Simulation summary

β-BaCu₂S₂ / HSE06 / calculated Eg: 1.42 eV [expt.: BaCu2S2 (α, Pnma): band gap = 2.3 eV]
Th2O2NF (Pmmn) / r²SCAN / calculated Eg: 3.65 eV
ErBO3 (R-3c) / HSE06 (remark: 4f levels left out) / calculated Eg: 7.19 eV
VSeS₃ (#2) / HSE06 / calculated Eg: 2.15 eV
Sr₂TaN₃ (#36) / DD-r²SCANH with spin-orbit coupling / calculated Eg: 2.55 eV
ilmenite sodium bismuthate (#148) / G0W0 with spin-orbit coupling / calculated Eg: 3.06 eV [expt.: band gap = 2.53 eV]
NaLiZn₂P₂ (#186) / r²SCAN+rVV10 / calculated Eg: 1.15 eV
NaMg4Tl4Pb (P4/m) / r²SCAN / calculated Eg: 0.00 eV
Rb2TiF6 (P63mc) / r²SCAN / calculated Eg: 5.59 eV
BaAg₂GeAs (#107) / r²SCAN+rVV10 / calculated Eg: 0.00 eV
Nb₂Te (#129) / r²SCAN+rVV10 / calculated Eg: 0.00 eV
KNa₂H₃ (#164) / HSE06 / calculated Eg: 4.54 eV
rock salt tin telluride (#225) / r²SCAN / calculated Eg: 0.15 eV [expt.: band gap = 0.18 eV (rock salt)]
HfZrSeS₅ (#6) / HSE06 / calculated Eg: 1.05 eV
niobium diarsenide (NbAs₂) (#12) / r²SCAN+rVV10 / calculated Eg: 0.00 eV [expt.: band gap = 0 eV (a metal, no gap)]
AlRhO₃ (#194) / GW (G0W0 from r²SCAN) / calculated Eg: 3.54 eV
LiGe₂As₃ (#9) / HSE06 / calculated Eg: 0.73 eV
PbSn₂Br₆ (#12) / HSE06 / calculated Eg: 2.94 eV
CsNaAg2Te2 (I4/mcm) / r²SCAN / calculated Eg: 1.25 eV
CaSiI₄ (#11) / HSE06 / calculated Eg: 2.64 eV
Sr₂HgUO₆ (#166) / HSE06 / calculated Eg: 3.65 eV
InAl₄Sb₅ (#44) / GW (G0W0 from r²SCAN) / calculated Eg: 1.69 eV
SrMg5Sb2As2 (P-3m1) / r²SCAN+rVV10 / calculated Eg: 1.19 eV
Bi₂OS₂ (#129) / HSE06 / calculated Eg: 1.28 eV [expt.: band gap = 0.99 eV (tetragonal layered, CeOBiS2 type, powder, diffuse reflectance)]